Calculated properties

According to DFT-PBE, Cu2O (Pn-3m) (+3% biaxial strain in the (001) plane) has an energy relative to the unstrained cell of 3.700 meV/atom.
According to GLLB-SC, MoN2O2Ti (C2/m) (-0.5% biaxial strain in the (010) plane) has a calculated band gap of 2.96 eV.
According to vdW-DF, AlB3N4 (P-6m2) (remark: doubtful: it includes the strain energy of another functional's geometry) has a formation energy of -0.83 eV per atom.
At the DFT-HSE06 level, La3LuO6 (R-3) shows a calculated smallest direct gap of 5.444 eV.
According to TPSS, rock-salt HfN (Fm-3m) has a volume of 11.6 Å³ per atom. In the lab, HfN (Fm-3m) shows a volume of 11.53 Å³/atom (diffraction).
According to DFT-r2SCAN, PbSSeSn (Amm2) (at 6 GPa) has a lattice constant a of 4.144 Å, a lattice constant b of 4.088 Å, a lattice constant c of 11.27 Å, a density of 7.598 g/cm³, a mean distance to the nearest neighbour of 2.684 Å and a shortest distance from Pb to its first shell of neighbours of 2.758 Å.
At the DFT (LDA) level, Ag2GeO4Pb (P-3m1) (at 6 GPa) shows a lattice constant a of 3.156 Å, a lattice constant c of 12.73 Å, a density of 8.461 g/cm³, a mean distance to the nearest neighbour of 2.044 Å, a shortest distance from Ge to its first shell of neighbours of 2.050 Å and a longest distance from Ge to its first shell of neighbours of 2.050 Å.
At the HSE03 level, CrMoN3W (R32) shows a calculated band gap of 0.00 eV.
According to mBJ, O6Pb2SnZr (Pmm2) (+1.5% uniaxial strain along [100], other dimensions held) has a calculated smallest direct gap of 3.687 eV.
At the DFT-PBEsol level, Pb2BiTaO6 (P4/mmm) shows a volume of 15.0 Å³ per atom.
At the AM05 level, Sn2SeTe (Cm) (-1.5% uniaxial strain along [001]) shows a calculated band gap of 0.00 eV.
At the PBE+D3(BJ) level, As2Cd2O5 (P-3m1) shows a formation energy of -0.81 eV per atom.
According to DFT-r2SCAN, N2TaV (P-6m2) (at 12 GPa) has a calculated band gap of 0.00 eV.
According to DFT-PBE, argutite (GeO2) (+3% biaxial strain in the (001) plane, other dimensions held) has an energy relative to the unstrained cell of 17.84 meV/atom and a mean in-plane stress, positive in tension of 9.292 GPa.
At the DFT-PBE level, rock-salt InSb (Fm-3m) (-1% uniaxial strain along [111]) shows a calculated band gap of 0.00 eV. In the lab, unstrained InSb (F-43m) shows a band gap of 0.16 eV.
According to PET-OMat-S (machine-learned potential), FeNaO2 (C2/m) (+0.75% biaxial strain in the (001) plane) has an energy relative to the unstrained cell of 1.191 meV/atom and a mean in-plane stress, positive in tension of 2.272 GPa.